How well do first-principles methods describe Ru2TaAl (Fm-3m)?

### Lattice thermal conductivity at 300 K
| source | value | notes |
|---|---|---|
| Boltzmann equation in PET-MAD, on a structure that the potential relaxed and DFT didn't, by the Boltzmann equation in a learned potential | 23.12 W/(m K) | calculated |
| lab | 6.7 W/(m K) | thermal conductivity, polycrystal, 295 K, measured total |